ZrAuGa (space group F-43m) by DFT (r2SCAN) => lattice constant a 6.264 Å, density 9.674 g/cm³, mean distance to the nearest neighbour 2.712 Å, shortest distance from Au to its first shell of neighbours 2.712 Å, longest distance from Au to its first shell of neighbours 2.712 Å
WRh (space group Pmma) by optB88-vdW => density of states within about 0.2 eV of the Fermi level 0.726 states/eV per atom, mean Fermi velocity 5.283 10⁵ m/s
akimotoite (MgSiO3) (space group R-3), -0.75% uniaxial strain along [1-100] by DFT (r2SCAN) => lattice constant a 4.707 Å, lattice constant c 13.58 Å, density 3.820 g/cm³, mean distance to the nearest neighbour 1.806 Å, shortest distance from Mg to its first shell of neighbours 1.987 Å, longest distance from Mg to its first shell of neighbours 2.175 Å [observed: unstrained MgSiO3 (R-3): a = 4.728, c = 13.558 Å (single crystal, single-crystal X-ray diffraction); unstrained MgSiO3 (ilmenite, R-3): density 3.81 g/cm³]
CuBiZrS4 (space group Imma) by PET-OMat-S (machine-learned potential) => lowest optical phonon at the zone centre (negative if imaginary) 38.83 cm⁻¹
HfNb3Ti2N6 (space group P3m1) by r2SCAN+SOC => calculated band gap 0.0 eV
InAl2N3 (space group P-3m1), +2% uniaxial strain parallel to [1-100] by DFT (r2SCAN) => volume 10 Å³ per atom
HfTiZn (space group P4/nmm) by MS-PBEl => density of states within about 0.2 eV of the Fermi level 1.186 states/eV per atom
Ca3ZnAl3Ga2 (space group P-62m) by DFT (PBEsol) => lowest optical phonon at the zone centre (negative if imaginary) 113.9 cm⁻¹, resistivity from phonons at 300 K (in the basal plane) 46.27 μΩ cm, resistivity from phonons at 300 K (along c) 23.92 μΩ cm, electron-phonon coupling constant λ 0.334, electrons' mean free path at 300 K 6.987 nm
RhPt3 (space group Pmmm) by DFT (r2SCAN) (remark: doubtful) => mean Fermi velocity 3.145 10⁵ m/s
ordered Zr1.5Ti0.5BiSb (space group P3m1) by PET-OMat-S (machine-learned potential) => bulk modulus 81 GPa
InGa2B2P5 (space group R3m), at 1.5 GPa by PET-MAD-S 1.6 (machine-learned potential) => volume 17 Å³ per atom
CuAsS2 (space group Pnma) by DFT (PBEsol) (remark: without LO-TO splitting) => top optical phonon 360 cm⁻¹
Al2SnTe (space group I-42d) by DFT (LDA) (remark: doubtful: it includes the strain energy of another functional's geometry) => energy of formation -0.1 eV per atom
Cu3Ir4Si2 (space group P-3m1) by r2SCAN+SOC => energy of formation -0.3 eV per atom
defect chalcopyrite CdAl2Se4 (space group I-4), on the lattice of MgAl2Se4 by DFT (PBEsol) => lowest optical phonon at the zone centre (negative if imaginary) 64.67 cm⁻¹, mean electronic relative permittivity 6.529, long-wavelength refractive index (mean over directions) 2.555, birefringence (extraordinary less ordinary index) -0.026
rubidium iodate (space group Pmn21), lattice parameters set to CsIO3 values by hybrid DFT (HSE06) => calculated smallest direct gap 3.887 eV, median energy of the optical transitions 8.395 eV [observed: unstrained RbIO3 (R3m): optical gap 4.0 eV (at an unstated temperature)]